Within r²SCAN, SrLaAuSTe2 [Cmcm] (+1.6% biaxial strain in the (001) plane, other dimensions held) (remark: without LO-TO splitting) is found to have a top optical phonon of 235 cm-1. Al3 As1 Ga1 Sb3 [R3m] (uniaxial [1-100] strain of +1.5%) was studied in PET-OMat-S+D3(BJ) (machine-learned potential) (remark: without LO-TO splitting), where its top optical phonon equals 359 cm-1. Within revPBE0, Pb1 Sn1 Te2 [R3m] (remark: without LO-TO splitting) is found to have a top optical phonon of 142 cm-1. Experiment gives Pb0.5Sn0.5Te (alloy, cubic rocksalt, Fm-3m) a highest zone-centre phonon of 29.04 cm⁻¹ (5 K, inelastic neutron scattering). Within HSE06, As2 Ca1 Ir1 Ru1 [I-4m2] (remark: without LO-TO splitting) is found to have a top optical phonon of 265 cm-1.